GGA-PBEsol predicts that ILa3O4 in P4/mmm, no. 123 (keeping the La3O4At lattice) (remark: without LO-TO splitting) has an ω_max(Γ) of 504 cm⁻¹.

GGA-PBEsol gives Al3Au4Sn in Im-3m (remark: without LO-TO splitting) an ω_max(Γ) of 188 cm⁻¹.

rVV10 predicts that TlVF6 in R-3m (remark: without LO-TO splitting) has an ω_max(Γ) of 622 cm⁻¹.

MACE-MPA-0 (machine-learned potential) gives Bi2Mg4O in I4/mmm, no. 139 (remark: without LO-TO splitting) an ω_max(Γ) of 385 cm⁻¹.

r²SCAN gives ordered Sn0.25Si0.75 in P-6m2, no. 187 (remark: without LO-TO splitting) an ω_max(Γ) of 468 cm⁻¹.

rev-vdW-DF2 predicts that RuAl2 in Fddd (+1.5% uniaxial strain along [010]) (remark: without LO-TO splitting) has an ω_max(Γ) of 459 cm⁻¹.

r²SCAN+D4 predicts that ordered Ba0.8Sr0.2O in I4/m, no. 87 (remark: without LO-TO splitting) has an ω_max(Γ) of 311 cm⁻¹.

PET-OMat-S (machine-learned potential) predicts that CaZnGa3 in I-4m2 (remark: without LO-TO splitting) has an ω_max(Γ) of 228 cm⁻¹.

As measured, InSe (P-6m2) at ambient pressure has a highest zone-centre phonon of 226 cm⁻¹ (Raman scattering). r²SCAN+D3(BJ) gives ε-InSe (pressure: 2 GPa) (remark: without LO-TO splitting) an ω_max(Γ) of 238 cm⁻¹.

r²SCAN predicts that ordered In0.75Al0.25Sb0.5As0.5 in R3m, no. 160 (+1.2% biaxial strain parallel to (0001)) (remark: without LO-TO splitting) has an ω_max(Γ) of 345 cm⁻¹.

HSE gives In3SbTe2 in I4/mmm, no. 139 (remark: without LO-TO splitting) an ω_max(Γ) of 122 cm⁻¹.

GGA-PBEsol gives Au2Y in I4/mmm, no. 139 (remark: without LO-TO splitting) an ω_max(Γ) of 173 cm⁻¹.

HSE gives InGa2AlAs4 in Amm2 (remark: without LO-TO splitting) an ω_max(Γ) of 356 cm⁻¹.

GGA-PBEsol predicts that ordered Mg0.5Cd0.5S in P4/mmm, no. 123 (keeping the MgCdSe2 lattice) (remark: without LO-TO splitting) has an ω_max(Γ) of 210 cm⁻¹.

PET-OMAD-S (machine-learned potential) gives Li2SSe2Si in Cmc2_1, no. 36 (remark: without LO-TO splitting) an ω_max(Γ) of 472 cm⁻¹.

HSE predicts that AgSr2 in Pnnm, no. 58 (remark: without LO-TO splitting) has an ω_max(Γ) of 119 cm⁻¹.

r²SCAN predicts that TaTiAu8 in Cmmm (remark: without LO-TO splitting) has an ω_max(Γ) of 240 cm⁻¹.

PET-OMAD-S (machine-learned potential) predicts that CdKSb in P4/nmm, no. 129 (remark: without LO-TO splitting) has an ω_max(Γ) of 143 cm⁻¹.

GGA-PBEsol gives La4O12Ti3 in R-3, no. 148 (-1.2% biaxial strain parallel to (11-20)) (remark: without LO-TO splitting) an ω_max(Γ) of 759 cm⁻¹.

r²SCAN+D3(BJ) predicts that MoSeTe in Pm, no. 6 (remark: without LO-TO splitting) has an ω_max(Γ) of 324 cm⁻¹.

GGA-PBEsol gives SnPtTe4 in Imma (remark: without LO-TO splitting) an ω_max(Γ) of 177 cm⁻¹.

HSE predicts that AgAu3Li4S4 in C2/m, no. 12 (remark: without LO-TO splitting) has an ω_max(Γ) of 387 cm⁻¹.

r²SCAN gives WC-type MoN in P-6m2 (+1.5% shear strain between [1-100] and [11-20]) (remark: without LO-TO splitting) an ω_max(Γ) of 507 cm⁻¹.

GGA-PBEsol gives Zr2Ni2Sn in Cmmm (+1.5% biaxial strain in the (010) plane) (remark: without LO-TO splitting) an ω_max(Γ) of 251 cm⁻¹.

HSEsol predicts that TiAl3-type Ga3Nb (remark: without LO-TO splitting) has an ω_max(Γ) of 258 cm⁻¹.

MACE-MPA-0 (machine-learned potential) predicts that ordered Sn0.6Si0.3Ge0.1 in R3m, no. 160 (remark: without LO-TO splitting) has an ω_max(Γ) of 300 cm⁻¹.

GGA-PBEsol predicts that MgHg3RhNi in C2/m (at 8 GPa) (remark: without LO-TO splitting) has an ω_max(Γ) of 357 cm⁻¹.

PBEsol+D3 predicts that CdHg3Te4 in Amm2 (+5.4% shear strain between [001] and [100]) (remark: without LO-TO splitting) has an ω_max(Γ) of 165 cm⁻¹.

Experimentally, unstrained KO3Ta (Pm-3m) has a highest zone-centre phonon of 546 cm⁻¹ (single crystal, 300 K, hyper-Raman scattering). GGA-PBEsol predicts that KO3Ta in Pm-3m, no. 221 (+0.75% biaxial strain parallel to (110)) (remark: without LO-TO splitting) has an ω_max(Γ) of 530 cm⁻¹.

r²SCAN+D3(BJ) gives F2O in I4_1/amd, no. 141 (pressure: 0.5 GPa) (remark: without LO-TO splitting) an ω_max(Γ) of 1017 cm⁻¹.

rev-vdW-DF2 gives ordered In0.5Ga0.5S in Cm, no. 8 (remark: without LO-TO splitting) an ω_max(Γ) of 314 cm⁻¹.

GGA-PBEsol gives ordered CdS0.2Te0.8 in I-4, no. 82 (applied [001]–[110] shear of +3.38%) (remark: without LO-TO splitting) an ω_max(Γ) of 256 cm⁻¹.